DFT results

Formula	Symmetry	Case	Functional	Remark	Result	observed
SrH2(110) surface	Fm-3m	8.3 Å thick film	MS2	-	E_vac − E_CBM 1.55 eV	-
Sr3P4(010) surface	Fdd2	4.3 Å thick film	optB88-vdW	-	E_vac − E_CBM 2.11 eV	-
C(110) surface	Fd-3m	slab thickness 7.5 Å, H-passivated	DFT-r2SCAN	-	E_vac − E_VBM 3.23 eV	-
SnSi5Ge6	C2	Sb_Sn defect, 1-in-4 replacement	DFT-PBEsol	-	energy of substitution 0.59 eV	-
Sb2S3	Pnma	sheet, 2 layers	HSE06@PBE	-	calculated band-gap energy 1.80 eV	bulk Sb2S3 (antimonite, Pnma): band gap 1.7 eV
Ag2InGaSe4(100) surface	I-4	6.0 Å thick film	HSE06@PBE	-	calculated band-gap energy 1.54 eV	bulk AgGa0.5In0.5Se2 (alloy, I-42d): band gap 1.4 eV (optical transmission edge)
rutile HfO2(001) surface	-	4.8 Å thick film	HSE03	-	calculated minimum direct band gap 3.636 eV	bulk HfO2 (monoclinic, P21/c): smallest direct gap 5.61 eV (powder, 300 K, diffuse reflectance)
SnPbSeTe	P4/nmm	(100) surface, 4.4 Å film	DFT-r2SCAN	-	E_vac − E_CBM 3.46 eV	-
TlBS3	P21/c	Si_Tl defect, x_Si = 12.5%	DFT-r2SCAN	-	cell spin magnetic moment 1.001 μ_B; maximum local spin moment 0.187 μ_B	-
MoNi	-	(110) film, about 11 Å thick ({100} on the underlying cubic axes), with Pt for the outermost Ni	DFT-PBEsol	-	work function 4.84 eV	-
AlB2N3	I-4m2	Si_Al defect, 1-in-5 replacement	SCAN	-	calculated width of the largest electronic gap close to E_F 3.646 eV; calculated gap between the highest occupied and lowest unoccupied levels 0.000 eV	-
Hf2TiVO8	P1	v_O^0 defect (next to 2 Hf and 1 V), 36-atom cell, μ_i = μ_i(pure element)	r2SCAN+D3(BJ)	doubtful: it includes the strain energy of another functional's geometry	defect formation energy 5.90 eV	-